Simulation summary

| compound | space group | method | result | measured |
|---|---|---|---|---|
| ZnAuSc2 | No. 123 | r2SCAN meta-GGA | bare intraband plasma frequency ħω_p 3.66 eV; minimum unscreened plasma energy over polarizations 2.88 eV; lowest plasmon energy 12.82 eV; −ε1/ε2 at 633 nm 0.05; solar absorptance of an opaque sample 45 %; daylight transmittance of a 10 nm film 38 % | - |
| AuAgSb4 | No. 14 | r2SCAN+rVV10 | bandwidth of hyperbolic dispersion 0.00 eV; average interband ε₂ between 800 and 2500 nm 41 | - |
| YCa4S5 | No. 139 | r2SCAN meta-GGA | bare intraband plasma frequency ħω_p 2.69 eV; minimum unscreened plasma energy over polarizations 0.85 eV; lowest plasmon energy 1.43 eV; interband transition threshold 3.79 eV; optical transparency window width ΔE above the plasmon 2.36 eV; solar absorptance of an opaque sample 70 % | - |
| IrNdSi | No. 198 | r2SCAN meta-GGA | electronic density of states at the Fermi level N(EF) 0.26 per eV per atom | - |
| SrLi2SbH | No. 63 | r2SCAN meta-GGA | first-neighbor distance r(Li–H) 1.85 Å; first-neighbor distance r(Li–Sb) 2.77 Å; first-neighbor distance r(Sr–H) 3.09 Å | - |
| Ti4Bi2O11 | No. 12 | r2SCAN meta-GGA | principal EFG component Vzz at the Bi site -56.6 ×10²¹ V/m²; EFG asymmetry parameter η at the Bi site 0.53; magnitude of e²qQ/h at the Bi site 577 MHz; highest pure quadrupole resonance frequency of bismuth 94.0 MHz | - |
| RbLiIrCl6 | P312 | r2SCAN+rVV10 | first-neighbor distance r(Ir–Cl) 2.33 Å; first-neighbor distance r(Li–Cl) 2.51 Å; first-neighbor distance r(Rb–Cl) 3.23 Å | - |
| CdBa2Se3 | No. 62 | r2SCAN+rVV10 | volume per atom 31.0 Å³ per atom | volume = 30.79 Å³/atom (diffraction) |
| TiNaRb2Cl6 | No. 71 | HSE06 hybrid DFT | largest magnitude of the magnetisation integrated over one Ti-centred atomic sphere 0.82 μB | - |
| PuMnBaO6 | No. 163 | r2SCAN+U | principal EFG component Vzz at the Ba site -12.6 ×10²¹ V/m²; EFG asymmetry parameter η at the Ba site 0.20; magnitude of e²qQ/h at the Ba site 71.8 MHz; highest pure quadrupole resonance frequency of barium 36.1 MHz; principal EFG component Vzz at the Mn site -1.22 ×10²¹ V/m²; EFG asymmetry parameter η at the Mn site 0.65 | - |
| Ir2Ru | No. 164 | r2SCAN meta-GGA | bulk modulus 365 GPa | - |
| PbCa3Br6Cl2 | No. 12 | r2SCAN+SOC | valence-band spin splitting 0.00 meV; α (VB spin splitting) 0.00 eV Å; spin-orbit-induced spin splitting in the conduction band 0.00 meV; linear spin-splitting coefficient of the conduction band 0.00 eV Å | - |
| AlMnMg14 | No. 187 | r2SCAN meta-GGA | volume per atom 21.5 Å³ per atom | - |
| Ca2TeSe | No. 166 | r2SCAN+rVV10 | bulk modulus 47 GPa | - |
| CaRu2GaP | I4mm | r2SCAN meta-GGA | 450 nm reflectance 43 %; 550 nm reflectance 47 %; 633 nm reflectance 44 %; 650 nm reflectance 44 % | - |
| Zr2Ti3Ni2 | C2/m | r2SCAN meta-GGA | first-neighbor distance r(Ti–Ni) 2.34 Å; first-neighbor distance r(Zr–Ni) 2.77 Å | - |
| C21H15BrO | Cc | r2SCAN+rVV10 | electron density-of-states effective mass 3.9 mₑ; NC (300 K) 1.9e+20 cm^-3; energy separation between the two lowest conduction bands 0.23 eV; hole effective mass mh* 48 mₑ; hole DOS mass mdh 21 mₑ; valence-band effective DOS at 300 K 2.3e+21 cm^-3 | - |
| InHf2N | No. 160 | r2SCAN meta-GGA | per-atom electron population of the occupied Hf(5d) states 2.8; EF-referenced center of mass of the occupied Hf 5d partial DOS -2.94 eV; per-atom electron population of the occupied In(5s) states 1.1; EF-referenced center of mass of the occupied In 5s partial DOS -5.84 eV; per-atom electron population of the occupied In(5p) states 2.2; EF-referenced center of mass of the occupied In 5p partial DOS -3.08 eV | - |
| C7H7Cl2NO2S | No. 2 | r2SCAN+rVV10 shifted to the HSE06 gap | energy at which direct absorption first reaches 1 per micrometre 4.55 eV; theoretical E_onset − Eg 0.05 eV; energy at which direct absorption first reaches 10 per micrometre 4.61 eV; coefficient of direct absorption for 589 nm light 0.00 per μm; ideal solar cell efficiency for a 0.5 μm thick absorber with direct absorption only 0.0 % | - |
| Pd4Pt5Cu | P4/mmm | r2SCAN meta-GGA | ρ × λ (worst axis) 8.37 ×10⁻¹⁶ Ω m²; current spin polarization 8 % | - |
| Ag2Pt3Pd3 | No. 12 | r2SCAN meta-GGA | electronic density of states N(EF) with SO coupling 1.07 per eV per atom | - |
| ZnCo2Mn | No. 123 | r2SCAN meta-GGA | volume dependence of the magnetic moment, ∂ln m/∂ln V 1.87; B 147 GPa | - |
| (NH4)3Zr2(SO4)F9·2H2O | No. 12 | r2SCAN+rVV10 | magnitude of e²qQ/h at the S site 1.07 MHz; highest pure quadrupole resonance frequency of sulfur 0.572 MHz | - |
| Zn5CuSc6 | No. 65 | r2SCAN meta-GGA | principal EFG component Vzz at the Cu site -0.36 ×10²¹ V/m²; EFG asymmetry parameter η at the Cu site 0.14; magnitude of e²qQ/h at the Cu site 1.92 MHz; highest pure quadrupole resonance frequency of copper 0.965 MHz | - |
| Zn5Cu2Y | No. 71 | r2SCAN meta-GGA | bare intraband plasma frequency ħω_p 6.57 eV; minimum unscreened plasma energy over polarizations 5.72 eV; lowest plasmon energy 12.40 eV; −ε1/ε2 at 633 nm 1.4; solar absorptance of an opaque sample 25 %; daylight transmittance of a 10 nm film 35 % | - |
| Mg6IrPt5 | Cmmm | r2SCAN meta-GGA | PDOS(EF) of iridium 5d orbitals per eV per atom of Ir 0.56; PDOS(EF) of platinum 5d orbitals per eV per atom of Pt 0.14 | - |
| SnRh4Mg3 | No. 166 | r2SCAN meta-GGA | bare intraband plasma frequency ħω_p 5.45 eV; minimum unscreened plasma energy over polarizations 5.40 eV; lowest plasmon energy 16.42 eV; −ε1/ε2 at 633 nm 0.24; solar absorptance of an opaque sample 40 %; daylight transmittance of a 10 nm film 29 % | - |
| Pt2NiZr | No. 139 | r2SCAN meta-GGA | L* 76; a* 0.00; CIELAB yellow-blue coordinate b* -5; C*ab 5 | - |
| Zn2ZrSi | No. 123 | r2SCAN meta-GGA | volume per atom 15.8 Å³ per atom | - |
| C6H13O3P | No. 11 | r2SCAN+rVV10 | electron density-of-states effective mass 0.95 mₑ; NC (300 K) 2.3e+19 cm^-3; energy separation between the two lowest conduction bands 1.01 eV; hole effective mass mh* 3.9 mₑ; hole DOS mass mdh 7.5 mₑ; valence-band effective DOS at 300 K 5.2e+20 cm^-3 | - |
| MgCuRbF6 | No. 74 | r2SCAN meta-GGA | per-atom electron population of the occupied Rb(4p) states 6.0; occupied Rb 4p band centre relative to the VBM -7.37 eV; per-atom electron population of the occupied Cu(3d) states 8.7; occupied Cu 3d band centre relative to the VBM -3.30 eV; per-atom electron population of the occupied F(2p) states 5.7; occupied F 2p band centre relative to the VBM -1.88 eV | - |
| C14H8N4S6 | No. 2 | r2SCAN+rVV10 | per-atom electron population of the occupied C(2p) states 2.5; occupied C 2p band centre relative to the VBM -6.35 eV; per-atom electron population of the occupied H(1s) states 0.6; occupied H 1s band centre relative to the VBM -6.47 eV; per-atom electron population of the occupied N(2p) states 3.5; occupied N 2p band centre relative to the VBM -4.69 eV | - |